| compound | symmetry | case | functional | remark | result | lab value |
|---|---|---|---|---|---|---|
| In2GaAlN4 | I-4 | neutral In-on-Ga antisite, 32-atom cell, from the pure elements | DFT (PBE) | doubtful: it includes the strain energy of another functional's geometry | ΔE$_f$ 1.76 eV | - |
| TiO$_2$-II | Pbcn | (1 0 0) surface plane, slab thickness = 9.0 Å | DFT (PBE) | - | calculated band gap E$_g$ 2.34 eV | TiO2 (Pbcn): optical gap 3.18 eV (nanostructure, roughly, taken as an indirect gap, at an unstated temperature, by EELS and diffuse reflectance, on a nanocrystalline powder) |
| Al$_8$In$_2$P$_5$Sb$_4$As | Cm | - | MACE-MPA-0 (machine-learned potential) | - | bulk modulus K 68 GPa | - |
| MnFe3 | Pm-3m | - | r2SCAN meta-GGA | doubtful | bulk modulus K 315 GPa | - |
| Al$_5$As$_3$Sb$_2$ | Cm | - | DFT (PBEsol) | - | mean atomic volume 25.2 Å3/atom | - |
| SnSiO$_4$ | P2$_1$ | - | LAK | doubtful | harmonic average of the effective mass of holes over crystal directions 4.870 m_e | - |
| NaH$_2$AlCO$_5$ | Imma | neutral fluorine interstitial defect (F$_{\mathrm{i}}$), calculated in a cell of 40 atoms | DFT-LDA | - | maximum atomic displacement in the host lattice 0.642 angstrom | - |
| Pb$_2$BiLa | P4/mmm | - | r2SCAN meta-GGA | - | mean atomic volume 30.9 Å3/atom | - |
| RbO | Immm | (1 0 0) surface plane, slab thickness = 6.2 Å | HSE06@PBE | - | calculated band gap E$_g$ 2.26 eV | - |
| SnHf$_2$SiO$_8$ | I$\bar{4}$m2 | - | HSE06@PBE | - | calculated band gap E$_g$ 5.31 eV | - |
| AlZr$_2$N MAX phase | - | neutral hydrogen interstitial defect (H$_{\mathrm{i}}$), supercell size: 32 atoms, reference: pure elements | PET-OMAD-S (machine-learned potential) | - | ΔE$_f$ -0.34 eV | - |
| CdHg2Se3 | P3m1 | neutral Hg-on-Se antisite (next to 4 Hg), 24-atom cell | DFT (PBE) | - | calculated E$_{LUMO}$ − E$_{HOMO}$ 0.121 eV | - |
| B3 ZnO | - | neutral vacant zinc site (VZn), calculated in a cell of 32 atoms | r2SCAN+D4 | doubtful: the moment doesn't fit the electron count, so bands are partly filled on this k-mesh | total magnetic moment per cell 1.732 Bohr magnetons; largest on-site spin moment 0.207 Bohr magnetons | - |
| ZnPdMg$_2$ | P4/mmm | (1 1 0) surface plane, slab thickness = 9.1 Å | DFT (PBE) | doubtful: it includes the strain energy of another functional's geometry | specific surface energy 0.90 J/m² | - |
| NbTaNa$_2$O$_6$ | R3 | - | DFT (PBE) | - | unit-cell parameter a 5.544 angstrom; c lattice constant 13.82 angstrom | - |
| AlScO$_3$ | R3c | (11$\bar{2}$0) surface plane, slab thickness = 5.0 Å | DFT-LDA | - | specific surface energy 1.66 J/m² | - |